Calculated properties

formula, symmetry, case, theory, remark, result, measured
antifluorite dimagnesium plumbide, -, -, PBE+D3, -, volume 27 Å³ per atom, volume = 26.62 Å³/atom (diffraction)
Mn2CoFeGe2, P-6m2, -, MACE-MPA-0 (machine-learned potential), -, shear modulus (Hill average) 55.46 GPa; Young's modulus (Hill average) 146.1 GPa; elastic constant C11 276.2 GPa; elastic constant C12 133.0 GPa; elastic constant C13 55.71 GPa; elastic constant C33 197.0 GPa, -
ordered Mg₀.₅Zn₀.₅O, P-4m2, -, RPBE, -, theoretical smallest direct gap 1.985 eV, "Mg0.5Zn0.5O (alloy, P63mc): band gap = 4.5 eV (film)"
CoNiGe₂, Pmc2₁, -1% uniaxial strain parallel to [010], LDA, -, lattice constant a 3.358 Å; lattice constant b 5.736 Å; lattice constant c 5.194 Å; density 8.726 g/cm³; mean distance to the nearest neighbour 2.288 Å; shortest distance from Co to its first shell of neighbours 2.283 Å, -
MgPbGe₂N₄, Cm, -, SevenNet-0 (machine-learned potential), without LO-TO splitting, highest zone-center phonon 716 cm⁻¹, -
Hf₄Sn₂SiGeO₁₆, Pmmm, +0.5% uniaxial strain parallel to [010], GGA-PBEsol, -, theoretical smallest direct gap 1.684 eV, -
ordered LiCl₀.₇₅Br₀.₂₅, C2/m, -, MACE-MPA-0 (machine-learned potential), -, shear modulus (Hill average) 19.80 GPa; Young's modulus (Hill average) 49.72 GPa, -
Hf₃ZrNb₂N₆, P3m1, -, rSCAN, -, density of states within about 0.4 eV of the Fermi level 0.331 states/eV per atom, -
cubic perovskite barium tin oxide, -, +1.5% uniaxial strain parallel to [110], HSE, -, theoretical smallest direct gap 2.865 eV, "unstrained BaSnO3 (cubic perovskite, Pm-3m): smallest direct gap = 3.1 eV (single crystal, optical transmission)"
HfGeO₄ (hafnium germanate), Cmmm, -, GGA-PBE, -, transverse speed of sound in a polycrystal 3.657 km/s; elastic Debye temperature 538.1 K, -
Na3H6AsO7, R3, -, GGA-PBE, -, density 2.599 g/cm³; mean distance to the nearest neighbour 1.451 Å; lattice constant a 8.598 Å; lattice constant c 7.842 Å; mean distance from the As site to its 4 nearest neighbours 1.734 Å, -
Ga₃AlSbAs₃, Cm, -, AM05, -, hole mass (harmonic mean over directions) 0.076 m_e, -
Ag₂H₂OSe, Pm, "+3% shear, axes [010] and [100]", GGA-PBEsol, doubtful: the gap is so narrow that the bands may be crossed or inverted, theoretical smallest direct gap 0.125 eV, -
MnP-type PdSi, Pnma, -, r²SCAN, -, density of states within about 0.4 eV of the Fermi level 0.260 states/eV per atom, -
NbVSi₂, Pmmm, -, PET-MAD-S 1.6 (machine-learned potential), without LO-TO splitting, highest zone-center phonon 438 cm⁻¹, -
Mo5Se6Te4, P3m1, -, rev-vdW-DF2, -, volume 22 Å³ per atom, -
MoReS₂Se₂, Pm, -, PBE+D3(BJ), -, lattice constant a 5.618 Å; lattice constant b 3.147 Å; lattice constant c 12.55 Å; density 7.550 g/cm³; mean distance to the nearest neighbour 2.432 Å; β of the conventional cell 91.16 °, -
BaCaVO₄, I4mm, (100) plane strained biaxially by -3%, PET-OMat-S (machine-learned potential), -, "energy relative to the unstrained cell 13.66 meV/atom; mean in-plane stress, positive in tension -5.491 GPa", -
infinite-layer CaCuO₂, -, -, MACE-MPA-0 (machine-learned potential), -, volume 12 Å³ per atom, -
HfSi₇C₈, P3m1, -, HSE, -, theoretical smallest direct gap 2.064 eV, -
RbCaV3O9, P-6c2, -, PBE+U, -, formation energy -2.6 eV per atom, -
Al₃Nb₃N₈, R-3m, -, PET-OMAD-S (machine-learned potential), -, formation energy -1.1 eV per atom, -
CdHgZnS₃, P3m1, -, LDA, without LO-TO splitting, highest zone-center phonon 336 cm⁻¹, -
ordered In₀.₅Ga₀.₅Se, P6₃mc, -, PET-OMat-S+D3(BJ) (machine-learned potential), -, bulk modulus 30 GPa, -
Fe2Co2Ni, I4mm, -, EAM (force field), -, elastic constant C44 102.3 GPa, -
GaAl₂P₃, P3m1, -, PBE+D3, -, volume 21 Å³ per atom, -
eta carbide (Fe₂C), -, (100) plane strained biaxially by -1.5%, LDA, -, density of states within about 0.2 eV of the Fermi level 0.812 states/eV per atom; spin polarisation near the Fermi level -53.49 %; largest spin moment on one atom 1.642 μB, -
dhcp aluminium, P6₃/mmc, -, EAM (force field), -, elastic constant C44 20.48 GPa; Poisson's ratio (Hill average) 0.343; longitudinal speed of sound in a polycrystal 6.275 km/s; transverse speed of sound in a polycrystal 3.064 km/s; elastic Debye temperature 400.8 K, "Al (Fm-3m): Poisson's ratio = 0.345 (293 K, isotropic aggregate), longitudinal speed of sound = 6.26 km/s (293 K, isotropic solid), transverse speed of sound = 3.04 km/s (approximate); Al (fcc, Fm-3m): Debye temperature = 398 K"
InGaS2, R3m, -, PBE+D3(BJ), without LO-TO splitting, highest zone-center phonon 322 cm⁻¹, -
MnFe2Ga, I4/mmm, +2.25% biaxial strain in the (001) plane, GGA-PBEsol, -, "density of states within about 0.4 eV of the Fermi level 0.914 states/eV per atom; largest spin moment on one atom 2.333 μB; mean in-plane stress, positive in tension 7.376 GPa", -
SnSi₂C₃, I-4m2, -, LDA, -, electron effective mass 0.28 electron masses, -
MgCd₂ZnS₄, P3m1, +1.6% uniaxial strain parallel to [11-20], GGA-PBEsol, -, "hole mass (harmonic mean over directions) 0.501 m_e; energy relative to the unstrained cell 0.890 meV/atom; uniaxial stress, positive in tension 0.854 GPa", -